Calculated properties

formula, symmetry, method, result, expt.
Cr1 O6 Sc3, R-3, DFT (PBEsol), lattice constant a 8.729 angstrom; cell parameter along the c axis 10.146 angstrom, "a = 8.82, c = 10.22 Å"
Cu4O3, I41/amd, DFT (LDA), lattice constant a 5.725 angstrom; cell parameter along the c axis 9.637 angstrom, "a = 5.837, c = 9.932 Å (paramelaconite)"
B8 Na2 O13, P2_1/c, vdW-DF-cx, lattice constant a 8.392 angstrom; unit cell dimension b 17.858 angstrom; cell parameter along the c axis 6.529 angstrom; lattice parameter β 97.27 degrees, -
half-Heusler MnIrSn, -, DFT (r2SCAN), lattice constant a 6.142 angstrom, a = 6.182 Å (diffraction)